{"formula": "CoNi3Ge2Si2", "sg": "Pm", "case": "biaxial ε_∥ = +1.2%, (001) plane", "xc": "PBEsol", "length of lattice vector a [angstrom]": 5.351, "unit cell dimension b [angstrom]": 3.299, "c [angstrom]": 5.663, "theoretical density [g/cm^3]": 7.250, "⟨d_NN⟩ [angstrom]": 2.296, "shortest Ge nearest-neighbour distance [angstrom]": 2.318}
{"formula": "lead zirconium oxide PbZrO3", "sg": "Amm2", "xc": "LDA", "directionally averaged hole effective mass (harmonic mean) [mₑ]": 0.540}
{"formula": "W2Se3Te", "case": "ultrathin sheet, under an in-plane biaxial strain of +2%", "xc": "HSE06", "remark": "doubtful", "electron affinity χ [eV]": 3.98}
{"formula": "BaZrSi2O7", "sg": "Imma", "xc": "PBEsol", "calculated minimum direct band gap [eV]": 2.118}
{"formula": "HfCrN2", "sg": "P4/mmm", "xc": "r2SCAN", "net magnetic moment μ [Bohr magnetons per atom]": 0.77}
{"formula": "Nb2AsP", "sg": "Imm2", "case": "+0.5% uniaxial strain along [100]", "xc": "MACE-MPA-0 (machine-learned potential)", "cell volume per atom [Å^3/atom]": 16.5}
{"formula": "Ni9Sn2Sb", "sg": "I4/mmm", "xc": "SevenNet-l3i5 (machine-learned potential)", "stiffness matrix element C44 [GPa]": 70.49, "Poisson's ratio (Voigt–Reuss–Hill average)": 0.371, "longitudinal wave speed c_L in a polycrystal [km/s]": 5.005, "transverse wave speed c_T in a polycrystalline solid [km/s]": 2.267, "Θ_D (elastic) [K]": 323.9}
{"formula": "LiTl2Bi3Se6", "sg": "C2/m", "case": "-1.5% biaxial strain in the (010) plane", "xc": "HSE06@PBE", "calculated bandgap energy [eV]": 0.73}
{"formula": "Mg2FeRhNi4C2", "sg": "I4/mmm", "xc": "PET-OMat-S (machine-learned potential)", "stiffness matrix element C44 [GPa]": 74.51}
{"formula": "RuCo intermetallic", "sg": "P3m1", "xc": "PBEsol", "remark": "doubtful", "average DOS within approximately ±0.4 eV of the Fermi level [states/eV per atom]": 1.163}
{"formula": "antiperovskite Ti3TlC", "case": "using the Ti3AlC cell parameters", "xc": "RPBE", "average DOS within approximately ±0.2 eV of the Fermi level [states/eV per atom]": 0.767}
{"formula": "Cr2GaC MAX phase", "case": "+3% axial strain along [1-100] at fixed cross-section", "xc": "PW91", "calculated bandgap energy [eV]": 0.00, "observed": "unstrained Cr2GaC (Cr2AlC type, P63/mmc): band gap = 0 eV (a metal, no gap)"}
{"formula": "WC-type MoN", "case": "biaxial ε_∥ = +3%, (0001) plane", "xc": "PBE", "cell volume per atom [Å^3/atom]": 10.7, "observed": "unstrained MoN (P63mc): volume = 10.01 Å³/atom (diffraction)"}
{"formula": "γ-CuI", "sg": "F-43m", "case": "at 8 GPa", "xc": "PET-OMAD-S+D3(BJ) (machine-learned potential)", "cell volume per atom [Å^3/atom]": 22.8, "observed": "CuI (F-43m) at ambient pressure: volume = 29.08 Å³/atom (diffraction)"}
{"formula": "Ta3NbC4", "sg": "I4/mmm", "xc": "PBEsol", "average DOS within approximately ±0.2 eV of the Fermi level [states/eV per atom]": 0.317}
{"formula": "scandium copper indium oxide ScCu2InO4", "sg": "C2/m", "case": "ε_[001] = +1.5%, uniaxial", "xc": "HSE06", "calculated minimum direct band gap [eV]": 2.738}
{"formula": "cadmium telluride CdTe", "sg": "P6422", "xc": "PBEsol", "theoretical density [g/cm^3]": 6.562, "⟨d_NN⟩ [angstrom]": 2.837, "length of lattice vector a [angstrom]": 4.527, "c [angstrom]": 10.27, "average distance from the Cd site to its 4 nearest neighbors [angstrom]": 2.837, "observed": "CdTe (F-43m): density = 5.85 g/cm³ (polycrystal, hot-pressed)"}
{"formula": "AgCrHfS4", "sg": "P2/m", "case": "+1.6% uniaxial strain along [100]", "xc": "PBEsol", "d_max from Hf to its first coordination shell [angstrom]": 2.519, "mean ε_trans [%]": -0.468}
{"formula": "In8Te2Se3S3", "sg": "P3m1", "case": "ε_[1-100] = -0.8%, uniaxial", "xc": "PBE+D3(BJ)", "length of lattice vector a [angstrom]": 4.030, "c [angstrom]": 33.47, "theoretical density [g/cm^3]": 5.289, "⟨d_NN⟩ [angstrom]": 2.659, "shortest Se nearest-neighbour distance [angstrom]": 2.659, "d_max from Se to its first coordination shell [angstrom]": 2.667}
{"formula": "indium gallium aluminum sulfide In2GaAlS6", "sg": "Cm", "xc": "SevenNet-0 (machine-learned potential)", "E_f [eV atom⁻¹]": -0.65}
{"formula": "In5P2Sb3", "sg": "R3m", "xc": "PBEsol", "cell volume per atom [Å^3/atom]": 30.8}
{"formula": "indium gallium aluminum nitride InGaAlN3", "sg": "P3m1", "case": "ε_[11-20] = +2.4%, uniaxial", "xc": "SevenNet-l3i5 (machine-learned potential)", "cell volume per atom [Å^3/atom]": 12.9}
{"formula": "Ba4InNbO8", "sg": "C2/m", "case": "at 12 GPa", "xc": "PBE", "remark": "doubtful", "m_e* [mₑ]": 2.18}
{"formula": "KYS2", "sg": "R-3m", "case": "+0.5% uniaxial strain along [11-20]", "xc": "LAK", "calculated minimum direct band gap [eV]": 3.661}
{"formula": "rutile SnO2", "case": "(110)-plane biaxial strain: +2.4%, cell clamped out of plane", "xc": "PBEsol", "strain energy per atom [meV/atom]": 21.79, "mean in-plane stress σ_∥ (positive = tensile) [GPa]": 11.24}
{"formula": "Si2CGe", "sg": "R3m", "xc": "PBE+D3", "E_f [eV atom⁻¹]": 0.37}
{"formula": "copper indium oxide CuInO2", "sg": "R3m", "case": "ε_[11-20] = -1.5%, uniaxial", "xc": "PBEsol", "average DOS within approximately ±0.2 eV of the Fermi level [states/eV per atom]": 0.360, "mean magnitude of the group velocity on the Fermi surface [10⁵ m/s]": 1.647}
{"formula": "CuBF4", "sg": "Cmcm", "xc": "LAK", "m_e* [mₑ]": 0.77}
{"formula": "zirconium nitride ZrN", "sg": "P63/mmc", "xc": "PET-OMat-S (machine-learned potential)", "remark": "without LO-TO splitting", "ω_max(Γ) [cm⁻¹]": 618}
{"formula": "praseodymium copper sulfide Pr2CuS4", "sg": "I4/mmm", "xc": "PBEsol", "cell volume per atom [Å^3/atom]": 20.1}
{"formula": "Cd4SeTe3", "sg": "P3m1", "case": "biaxial ε_∥ = -1%, (0001) plane", "xc": "PET-OMAD-S (machine-learned potential)", "cell volume per atom [Å^3/atom]": 32.3}
{"formula": "tetragonal BiOCl", "case": "ε_[001] = +1%, uniaxial", "xc": "LDA", "strain energy per atom [meV/atom]": 0.244, "uniaxial tensile stress (negative in compression) [GPa]": 0.463}